Simulation summary

When rhombohedral GaInO3 [R-3, #148] is calculated with r²SCAN, the volume is 11.1 Å³/atom. Experiment gives GaInO3 (P63/mmc) a volume of 11.42 Å³/atom (diffraction). When the (110) surface of Ti2RuAl [P4/mmm] (4.4 Å film) is calculated with GGA-PBEsol, the work function is 4.60 eV.